First-principles data

PET-OMat-S (machine-learned potential) gives Al₃PAs₂ (I4̄m2) (at 1 GPa) a directionally averaged lattice thermal conductivity κ_L at 300 K of 46.33 W/mK, a phonon thermal conductivity κ_ph in the plane normal to c at 300 K of 50.63 W/mK, a κ_L along the c axis at 300 K of 37.72 W/mK and a mean κ_lat of the monoisotopic crystal at T = 300 K of 46.33 W/mK.
Experiment gives unstrained Cu2ZnSnS4 (I-4) a thermal conductivity of 5.1 W/(m K) (single crystal, 295 K, 3-omega method) and a thermal conductivity of 4.72 W/(m K) (300 K). PET-OMat-S+D3(BJ) (machine-learned potential) predicts that copper zinc tin sulphide (I4̄) (-4.5% uniaxial strain along [001]) has a directionally averaged lattice thermal conductivity κ_L at 300 K of 9.037 W/mK, a phonon thermal conductivity κ_ph in the plane normal to c at 300 K of 9.313 W/mK, a κ_L along the c axis at 300 K of 8.486 W/mK and a mean κ_lat of the monoisotopic crystal at T = 300 K of 9.202 W/mK.
Experimentally, unstrained ZnS (phase not stated) has a thermal conductivity of 0.26 W/(cm K) (300 K) and a thermal conductivity of 27 W/(m K) (grade ZnS(m)). Experimentally, unstrained ZnS (wurtzite, P63mc) has a thermal conductivity of 27 W/(m K) (in the basal plane). PET-OMAD-S (machine-learned potential) gives wurtzite zinc monosulfide (+2% biaxial strain in the (10-10) plane) a directionally averaged lattice thermal conductivity κ_L at 300 K of 33.23 W/mK, a phonon thermal conductivity κ_ph in the plane normal to c at 300 K of 32.65 W/mK, a κ_L along the c axis at 300 K of 34.40 W/mK and a mean κ_lat of the monoisotopic crystal at T = 300 K of 36.55 W/mK.
DFT (PBEsol) gives ordered AlSb₀.₅As₀.₅ (P4̄m2) (3 + 3 superlattice) a directionally averaged lattice thermal conductivity κ_L at 300 K of 22.13 W/mK, a phonon thermal conductivity κ_ph in the plane normal to c at 300 K of 25.95 W/mK, a κ_L along the c axis at 300 K of 14.49 W/mK and a mean κ_lat of the monoisotopic crystal at T = 300 K of 22.34 W/mK.
r2SCAN meta-GGA predicts that ordered Si₀.₆₂₅Ge₀.₃₇₅ (P4̄3m) has a directionally averaged lattice thermal conductivity κ_L at 300 K of 87.79 W/mK and a mean κ_lat of the monoisotopic crystal at T = 300 K of 102.6 W/mK.
PET-OMat-S (machine-learned potential) predicts that hexagonal LiO (P63/mmc) (+0.8% biaxial strain in the (0001) plane) has a directionally averaged lattice thermal conductivity κ_L at 300 K of 4.638 W/mK, a phonon thermal conductivity κ_ph in the plane normal to c at 300 K of 4.792 W/mK, a κ_L along the c axis at 300 K of 4.329 W/mK and a mean κ_lat of the monoisotopic crystal at T = 300 K of 4.675 W/mK.
PET-MAD-S 1.6 (machine-learned potential) predicts that zinc-blende BeS (F-43m) has a directionally averaged lattice thermal conductivity κ_L at 300 K of 163.0 W/mK and a mean κ_lat of the monoisotopic crystal at T = 300 K of 177.0 W/mK.
PET-MAD-S 1.6 (machine-learned potential) gives ordered Sn₀.₂₅Si₀.₇₅ (P3m1) a directionally averaged lattice thermal conductivity κ_L at 300 K of 49.15 W/mK, a phonon thermal conductivity κ_ph in the plane normal to c at 300 K of 57.35 W/mK, a κ_L along the c axis at 300 K of 32.74 W/mK and a mean κ_lat of the monoisotopic crystal at T = 300 K of 56.05 W/mK.
DFT (PBEsol) predicts that Lu₂S₂Te (Immm) (remark: doubtful) has a directionally averaged lattice thermal conductivity κ_L at 300 K of 3.429 W/mK and a mean κ_lat of the monoisotopic crystal at T = 300 K of 3.449 W/mK.
PET-MAD-S 1.6 (machine-learned potential) gives KAlTe2 (I4/mcm) a directionally averaged lattice thermal conductivity κ_L at 300 K of 1.909 W/mK, a phonon thermal conductivity κ_ph in the plane normal to c at 300 K of 0.915 W/mK, a κ_L along the c axis at 300 K of 3.899 W/mK and a mean κ_lat of the monoisotopic crystal at T = 300 K of 1.933 W/mK.
PET-OMat-S (machine-learned potential) predicts that InGaB2N4 (I-42m) (+0.8% biaxial strain in the (110) plane) has a directionally averaged lattice thermal conductivity κ_L at 300 K of 20.73 W/mK and a mean κ_lat of the monoisotopic crystal at T = 300 K of 20.96 W/mK.
r2SCAN+D3(BJ) predicts that bismuth selenide bromide (P6₃mc) (remark: doubtful: two programs disagree under rev-vdW-DF2) has a directionally averaged lattice thermal conductivity κ_L at 300 K of 2.310 W/mK, a phonon thermal conductivity κ_ph in the plane normal to c at 300 K of 3.140 W/mK, a κ_L along the c axis at 300 K of 0.650 W/mK and a mean κ_lat of the monoisotopic crystal at T = 300 K of 2.320 W/mK.
When SnS2 (P-3m1) is measured, the thermal conductivity is 3.45 W/(m K) (nanostructure, 16 nm, in the basal plane, 295 K, microfabricated thermoelectric measurement platform). PET-OMAD-S+D3(BJ) (machine-learned potential) predicts that 2H-SnS2 (P-3m1) (-3% uniaxial strain along [1-100]) has a directionally averaged lattice thermal conductivity κ_L at 300 K of 10.89 W/mK, a phonon thermal conductivity κ_ph in the plane normal to c at 300 K of 14.90 W/mK, a κ_L along the c axis at 300 K of 2.860 W/mK and a mean κ_lat of the monoisotopic crystal at T = 300 K of 11.20 W/mK.
r2SCAN meta-GGA predicts that chalcopyrite-type zinc silicon diphosphide (+0.8% uniaxial strain along [100]) has a directionally averaged lattice thermal conductivity κ_L at 300 K of 25.59 W/mK, a phonon thermal conductivity κ_ph in the plane normal to c at 300 K of 24.73 W/mK, a κ_L along the c axis at 300 K of 27.31 W/mK and a mean κ_lat of the monoisotopic crystal at T = 300 K of 26.55 W/mK.
PET-MAD-S 1.6+D3(BJ) (machine-learned potential) predicts that Zn4SSe3 (P-43m) (at 4 GPa) has a directionally averaged lattice thermal conductivity κ_L at 300 K of 19.87 W/mK and a mean κ_lat of the monoisotopic crystal at T = 300 K of 20.77 W/mK.
PET-OMat-S (machine-learned potential) gives Al₂GaN₃ (I4̄m2) (at 3 GPa) a directionally averaged lattice thermal conductivity κ_L at 300 K of 116.1 W/mK, a phonon thermal conductivity κ_ph in the plane normal to c at 300 K of 136.7 W/mK and a mean κ_lat of the monoisotopic crystal at T = 300 K of 122.0 W/mK.
DFT (PBEsol) predicts that rubidium niobate (R3m) has a directionally averaged lattice thermal conductivity κ_L at 300 K of 7.806 W/mK, a phonon thermal conductivity κ_ph in the plane normal to c at 300 K of 8.110 W/mK, a κ_L along the c axis at 300 K of 7.198 W/mK and a mean κ_lat of the monoisotopic crystal at T = 300 K of 7.854 W/mK.
PET-MAD-S 1.6 (machine-learned potential) gives ZnAl2Te4 (I-4) a directionally averaged lattice thermal conductivity κ_L at 300 K of 6.798 W/mK, a phonon thermal conductivity κ_ph in the plane normal to c at 300 K of 6.532 W/mK, a κ_L along the c axis at 300 K of 7.328 W/mK and a mean κ_lat of the monoisotopic crystal at T = 300 K of 7.038 W/mK.
PET-MAD-S 1.6 (machine-learned potential) predicts that ordered Cd₀.₂₅Hg₀.₃₇₅Zn₀.₃₇₅Te (P3m1) has a directionally averaged lattice thermal conductivity κ_L at 300 K of 1.603 W/mK, a phonon thermal conductivity κ_ph in the plane normal to c at 300 K of 1.768 W/mK, a κ_L along the c axis at 300 K of 1.276 W/mK and a mean κ_lat of the monoisotopic crystal at T = 300 K of 1.623 W/mK.
As measured, CdTe (F-43m) has a thermal conductivity of 0.06 W/(cm K), or 6 W/(m K) (zincblende). DFT (PBEsol) gives cadmium(II) telluride a directionally averaged lattice thermal conductivity κ_L at 300 K of 6.633 W/mK and a mean κ_lat of the monoisotopic crystal at T = 300 K of 6.795 W/mK.
PET-OMat-S (machine-learned potential) predicts that pyrite-type zinc diselenide has a directionally averaged lattice thermal conductivity κ_L at 300 K of 1.215 W/mK and a mean κ_lat of the monoisotopic crystal at T = 300 K of 1.216 W/mK.
As measured, unstrained MgAl2O4 (Fd-3m) has a thermal conductivity of 15 W/(m K) (ceramic). As measured, unstrained MgAl2O4 (spinel, Fd-3m) has a thermal conductivity of 15.1 W/(m K) (ceramic) and a thermal conductivity of 14.6 W/(m K) (300 K). PET-OMat-S (machine-learned potential) gives normal spinel magnesium aluminium oxide (-4.5% uniaxial strain along [111]) a directionally averaged lattice thermal conductivity κ_L at 300 K of 32.63 W/mK, a phonon thermal conductivity κ_ph in the plane normal to c at 300 K of 31.25 W/mK, a κ_L along the c axis at 300 K of 35.41 W/mK and a mean κ_lat of the monoisotopic crystal at T = 300 K of 33.02 W/mK.
PET-OMat-S (machine-learned potential) predicts that B3 magnesium telluride has a directionally averaged lattice thermal conductivity κ_L at 300 K of 14.30 W/mK and a mean κ_lat of the monoisotopic crystal at T = 300 K of 14.81 W/mK.
In experiments on Si3N4 (P63/m) at ambient pressure, the thermal conductivity is 69 W/(m K) (in the basal plane, 300 K). In experiments on Si3N4 (β, P63/m) at ambient pressure, the thermal conductivity is 0.3 W/(cm K), or 30 W/(m K) (ceramic, 298 K, hot-pressed) and the thermal conductivity is 180 W/(m K) (along c, individual grain in sintered ceramic, thermoreflectance microscopy). PET-MAD-S 1.6 (machine-learned potential) predicts that beta-trisilicon tetranitride (P6₃/m) (at 9 GPa) has a directionally averaged lattice thermal conductivity κ_L at 300 K of 151.0 W/mK, a phonon thermal conductivity κ_ph in the plane normal to c at 300 K of 95.73 W/mK, a κ_L along the c axis at 300 K of 261.4 W/mK and a mean κ_lat of the monoisotopic crystal at T = 300 K of 157.8 W/mK.
PET-OMAD-S (machine-learned potential) gives B₃As₂Sb (I4̄m2) (+6.75% shear strain between [001] and [110]) a directionally averaged lattice thermal conductivity κ_L at 300 K of 199.5 W/mK, a phonon thermal conductivity κ_ph in the plane normal to c at 300 K of 233.5 W/mK and a mean κ_lat of the monoisotopic crystal at T = 300 K of 221.7 W/mK.
PET-OMat-S (machine-learned potential) predicts that Al₂InNP₂ (Imm2) (at 2 GPa) has a directionally averaged lattice thermal conductivity κ_L at 300 K of 24.17 W/mK and a mean κ_lat of the monoisotopic crystal at T = 300 K of 24.23 W/mK.
Experiment gives GaSb (F-43m) a thermal conductivity of 0.33 W/(cm K), or 33 W/(m K) (cubic, 300 K). DFT (PBEsol) predicts that gallium(III) antimonide has a directionally averaged lattice thermal conductivity κ_L at 300 K of 31.67 W/mK and a mean κ_lat of the monoisotopic crystal at T = 300 K of 32.52 W/mK.
PET-OMat-S (machine-learned potential) gives ordered In₀.₂₅Ga₀.₂₅Al₀.₅N (P4̄2m) a directionally averaged lattice thermal conductivity κ_L at 300 K of 79.83 W/mK, a phonon thermal conductivity κ_ph in the plane normal to c at 300 K of 86.86 W/mK, a κ_L along the c axis at 300 K of 65.77 W/mK and a mean κ_lat of the monoisotopic crystal at T = 300 K of 81.44 W/mK.
PET-OMat-S+D3(BJ) (machine-learned potential) gives chalcopyrite MgSiAs2 (I-42d) (-1% biaxial strain in the (110) plane) a directionally averaged lattice thermal conductivity κ_L at 300 K of 8.316 W/mK, a phonon thermal conductivity κ_ph in the plane normal to c at 300 K of 8.386 W/mK, a κ_L along the c axis at 300 K of 8.176 W/mK and a mean κ_lat of the monoisotopic crystal at T = 300 K of 8.395 W/mK.
PET-MAD-S 1.6 (machine-learned potential) predicts that Al₂GaAs₃ (P3m1) (+2% biaxial strain in the (10-10) plane) has a directionally averaged lattice thermal conductivity κ_L at 300 K of 39.03 W/mK, a phonon thermal conductivity κ_ph in the plane normal to c at 300 K of 43.15 W/mK, a κ_L along the c axis at 300 K of 30.78 W/mK and a mean κ_lat of the monoisotopic crystal at T = 300 K of 39.56 W/mK.
As measured, GeO2 (P42/mnm) has a thermal conductivity of 52.9 W/(m K) (film, 1100 nm, along c, 300 K, time-domain thermoreflectance). DFT (PBEsol) gives beta-cristobalite-type germanium(IV) oxide (I4̄2d) a directionally averaged lattice thermal conductivity κ_L at 300 K of 10.86 W/mK, a phonon thermal conductivity κ_ph in the plane normal to c at 300 K of 12.14 W/mK, a κ_L along the c axis at 300 K of 8.302 W/mK and a mean κ_lat of the monoisotopic crystal at T = 300 K of 11.01 W/mK.
PET-OMAD-S (machine-learned potential) gives Mg2GeO4 (Fd-3m) (+2.4% uniaxial strain along [001]) a directionally averaged lattice thermal conductivity κ_L at 300 K of 26.96 W/mK, a phonon thermal conductivity κ_ph in the plane normal to c at 300 K of 27.91 W/mK, a κ_L along the c axis at 300 K of 25.05 W/mK and a mean κ_lat of the monoisotopic crystal at T = 300 K of 28.02 W/mK.